First-principles data

When rock-salt lutetium bismuthide in Fm-3m (-0.8% uniaxial strain along [111]) is calculated with PBEsol+D3(BJ), the volume per atom is 27.5 Å^3/atom.

We ran DFT-PBE on Fe in Fm-3m (remark: doubtful) and found that its volume per atom is 10.3 Å^3/atom. Experiment gives Fe (Fm-3m) a volume of 11.58 Å³/atom (diffraction).

When B4N3Sb in P-6m2 is calculated with rev-vdW-DF2, the volume per atom is 12.7 Å^3/atom.

When ZnSiAsSb in R3m is calculated with DFT-PBE, the volume per atom is 25.6 Å^3/atom.